Simulation summary

compound & symmetry & case & theory & remark & result & measured \\
\hline
TiCs2S3 & Cmcm & - & r2SCAN+rVV10 & - & volume 30.6 Å3/atom & - \\
gamma-calcium orthogermanate & - & - & a search for surface states (r2SCAN) & - & theoretical extent of unoccupied surface states into the band gap 0.38 eV; theoretical in-gap extent of occupied surface states above the bulk VBM 0.12 eV; theoretical combined extension of occupied and unoccupied surface states into the gap 0.50 eV & - \\
α-Ti & P63/mmc & (10-12) surface & r2SCAN+rVV10 & - & work function Φ 3.61 eV & Ti (P63/mmc): work function 4.16 eV (thermionic) \\
Al2Fe3Si3 & P-1 & - & r2SCAN+rVV10 & - & ρ 5.34 g/cm³; energy relative to the most stable decomposition products -13 meV atom⁻¹; cohesive energy per atom 4.90 eV per atom & - \\
Sc2GeTe4 & C2/m & - & GGA-PBEsol & - & enthalpy of formation -0.87 eV per atom & - \\
CdC5N4H5Cl3 & P21/c & - & r2SCAN+rVV10 & - & B0 18 GPa & - \\
RuY2(211) & I4/mcm & - & r²SCAN & on (211), C next to Y, H to Ru and Y & CH4 dissociation barrier relative to the adsorbed molecule at the r2SCAN level 0.84 eV; r2SCAN CH4(g) dissociative chemisorption barrier 0.686 eV; CH4 dissociated-state energy with the fragments next to each other (r2SCAN meta-GGA) -0.81 eV; CH4 dissociation TS energy (r2SCAN) 0.69 eV & - \\
Pd5Li2Te & I4/mmm & face: (0 0 1) & r²SCAN & - & E_surf of the energetically most favourable (001) termination 0.58 J/m^2 & - \\
Sm3TaO4Br6 & P63/m & - & r2SCAN+rVV10 & - & volume 21.4 Å3/atom & - \\
Ca3Tl2Ge3 & Pnma & (114) surface & r²SCAN & - & work function Φ 3.83 eV & - \\
SnZrO3 & R-3 & neutral Zr-site vacancy (V_{Zr}), Zr-rich chemical potentials & r²SCAN & - & formation enthalpy 11.71 eV & - \\
ZrO2 (zirconia) & Pca2_1 & F-on-O substitution (F_{O}) & r2SCAN, against HSE06's band edges & - & defect donor level below the conduction band edge 0.58 eV; ionisation energy of the defect's deepest level with respect to the closer band edge 0.58 eV & - \\
LiBaNiAs2O8 & P1 & - & r2SCAN+U & the magnetic order is undecided & magnetization M 0.08 μB per atom & - \\
Hf4N3 & R3m & interstitial F & r²SCAN & - & interstitial fluorine binding energy 3.62 eV; lattice volume expansion due to a single fluorine interstitial 7.3 Å^3; net cell magnetic moment change ΔM for one added F atom -1.82 μB & - \\
IrSc2O6 & P4_2/mnm & - & r²SCAN & - & largest site-resolved magnetic moment 1.10 μB; volume magnetization μ0M 0.00 T; magnetic energy difference ΔE = E_other − EFM (lowest-energy other order) -67 meV per magnetic atom & - \\
In4Sc2O9(01-12) & P-3c1 & - & the study of adsorption in HSE06 (starting from r2SCAN's structures) & - & HSE06-calculated hydrogen adsorption energy ΔE_H 0.02 eV & - \\
Al2MgGe2 & P-3m1 & - & r²SCAN & - & enthalpy of formation -0.14 eV per atom & - \\
InAl2N3 & Cmc21 & - & HSE06 with spin-orbit coupling where it matters, at 300 K & - & conduction-band DOS effective mass from HSE06 0.28 m0 & - \\
Cd4MgTe5(100) & I-4m2 & - & r²SCAN & - & E_surf 0.29 J/m^2 & - \\
KNdW2O8 (potassium neodymium tungstate) & C2/m & neutral W-site vacancy (V_{W}) & r²SCAN & 4f moments left out & ΔM_tot per vacancy 0.00 μB & - \\
Al2InPd5 & I4/mmm & - & r²SCAN & - & magnetization M 0.00 μB per atom & - \\
OsAu8Cs8I15Br8 & Cm & - & HSE & - & theoretical band-gap energy 0.56 eV & - \\
zinc-blende ZnSe & F-43m & - & r2SCAN+rVV10 & - & volume 22.5 Å3/atom & volume 22.76 Å³/atom (diffraction) \\
BeZnTe2 & P-4m2 & - & r2SCAN+rVV10 & - & enthalpy of formation -0.48 eV per atom & - \\
ScLiSb & P4/nmm & - & r2SCAN+rVV10 & - & largest site-resolved magnetic moment 0.20 μB; volume magnetization μ0M 0.00 T; abs(P(EF)) 0.00 %; magnetic energy difference ΔE = E_other − EFM (lowest-energy other order) -6 meV per magnetic atom & - \\
LiGeTaO5(11-2) & C2/c & - & r²SCAN & - & ionisation energy 7.76 eV & - \\
CdIr2Tm3(110) & P4/mmm & slab: large & RPBE & - & OH adsorption energy (RPBE) -1.35 eV; OOH adsorption energy (RPBE) 2.18 eV; difference in adsorption energies ΔΔE_ads(OH − OOH) at the RPBE level -3.534 eV & - \\
GaCuTi2(111) & P4/mmm & - & r²SCAN & - & work function Φ 4.35 eV & - \\
stannite copper cadmium tin selenide & - & - & r2SCAN+rVV10 & - & volume 24.2 Å3/atom & volume 24.26 Å³/atom (diffraction) \\
AlInSb2 & P-4m2 & - & DD-r2SCANH with spin-orbit coupling & - & offset of the lowest direct gap above the band gap computed with DD-r²SCANH 0.02 eV & - \\
6H-strontium manganite & - & neutral O-site vacancy (V_{O}) & r²SCAN & - & ΔM_tot per vacancy 0.00 μB & - \\
B20 cobalt monosilicide & P2_13 & dilute Bi solute & r²SCAN & - & enthalpy of solution of Bi 4.12 eV; enthalpy of dissolution per Bi atom at saturation 4.12 eV; ΔV per Bi atom 14.0 Å^3 & - \\